δ-ZnAu2(CN)4: theory against experiment

### Volume
| source | value | notes |
|---|---|---|
| DFT-r2SCAN | 18.81 Å³/atom | calculated |
| experiment | 18.57 Å³/atom | 293 K, diffraction |